Simulation summary

We ran PET-OMat-S (machine-learned potential) on Co5Fe9Ni2 in P4/mmm, no. 123 (uniaxial ε_[100] = -3.6%, ε_⊥ = 0) and found that its energy relative to the unstrained cell is 9.478 meV/atom and its uniaxial stress, positive in tension is -7.027 GPa. When ordered CdS0.6Se0.4 in R3m, no. 160 (-0.5% isotropic strain within the (11-20) plane) is calculated with PET-MAD-S 1.6 (machine-learned potential), the volume is 26.6 Å³/atom. We ran GFN1-xTB (tight binding) on C6Si5Sn in Cm, no. 8 (-2% isotropic strain within the (001) plane) and found that its volume is 11.2 Å³/atom. When α-Li2O (+1% isotropic strain within the (111) plane) is calculated with r²SCAN, the volume is 8.0 Å³/atom. When unstrained Li2O (Fm-3m) is measured, the volume is 8.26 Å³/atom (diffraction). When PdS6Ta2 in C2/m, no. 12 is calculated with vdW-DF-cx, the density of states within about 0.2 eV of the Fermi level is 0.144 states/eV per atom. When ordered Sn0.125Si0.875 in P-43m, no. 215 is calculated with GGA-PBE (remark: doubtful: the gap is so narrow that the bands may be inverted), the mean electron mass is 0.24 m_e. We ran DFT-LDA on Ba2AlTaO6 in Fm-3m (started as R-3) and found that its energy of formation is -3.42 eV/atom. We ran MACE-MPA-0 (machine-learned potential) on C2SiTa in P3m1, no. 156 (+1.5% isotropic strain within the (0001) plane) and found that its energy relative to the unstrained cell is 5.601 meV/atom and its mean in-plane stress, positive in tension is 4.733 GPa. When AuO2Y in P63/mmc, no. 194 is calculated with GGA-PBE, the lattice constant a is 3.582 Å, the lattice constant c is 12.11 Å, the density is 7.843 g/cm³, the mean distance to the nearest neighbour is 2.100 Å, the shortest distance from O to its first shell of neighbours is 2.035 Å and the longest distance from O to its first shell of neighbours is 2.294 Å. We ran rVV10 on α-Cl3Mo (-1.2% isotropic strain within the (001) plane) and found that its largest spin moment on one atom is 1.222 μB, its energy relative to the unstrained cell is 1.892 meV/atom and its mean in-plane stress, positive in tension is -1.143 GPa. When NbS8Sn3 in Pm, no. 6 is calculated with rev-vdW-DF2 (remark: doubtful), the density of states within about 0.4 eV of the Fermi level is 0.179 states/eV per atom. We ran GGA-PBEsol on Nb2O5 in I4/mmm, no. 139 and found that its calculated band gap is 1.00 eV. Experimentally, Nb2O5 (phase not stated) has a band gap of 3.49 eV. We ran PET-OMat-S (machine-learned potential) on Ag2Li3Mg3 in Amm2, no. 38 and found that its energy of formation is -0.17 eV/atom. We ran PET-MAD-S 1.6 (machine-learned potential) on CdZn3S3Se in Pm (+1.5% biaxial strain in the (001) plane, other dimensions held) and found that its energy relative to the unstrained cell is 4.572 meV/atom and its mean in-plane stress, positive in tension is 2.177 GPa. When Mg2O6SnZr in P4/mmm, no. 123 is calculated with MACE-MPA-0 (machine-learned potential), the lowest optical phonon at the zone centre (negative if imaginary) is -289.4 cm⁻¹. We ran PW91 on ordered Ba0.5Ca0.5MnO3 in P4/mmm, no. 123 (remark: not the ground state) and found that its net moment is 0.60 μB/atom.